Computed values

## Cu<sub>3</sub>S<sub>4</sub> in #227
PBEsol results
atomic volume: 15.9 Å³ per atom

## orthorhombic perovskite rubidium niobate
PET-OMat-S (machine-learned potential) results
atomic volume: 14.7 Å³ per atom
experiment: volume 13.63 Å³/atom (300 K, diffraction)

## Hf<sub>4</sub>Zr<sub>3</sub>C<sub>3</sub>N<sub>4</sub> in #107, +2% uniaxial strain along [100]
PBE results
atomic volume: 12.4 Å³ per atom

## Ga5As4Sb in R3m, -1% biaxial strain in the (10-10) plane
PBE results
atomic volume: 24.6 Å³ per atom

## ZrVH<sub>4</sub> in #166
MACE-MPA-0 (machine-learned potential) results
atomic volume: 7.9 Å³ per atom

## aluminum telluride in #164, -1.2% uniaxial strain along [11-20]
PBE+D3(BJ) results
atomic volume: 26.5 Å³ per atom

## Y<sub>2</sub>Co<sub>3</sub>Ge<sub>5</sub> in #15
PBE results
atomic volume: 16.4 Å³ per atom

## tetragonal Bi<sub>2</sub>Pd
PBE+D3(BJ) results
atomic volume: 24.0 Å³ per atom
experiment: volume 24.46 Å³/atom (diffraction)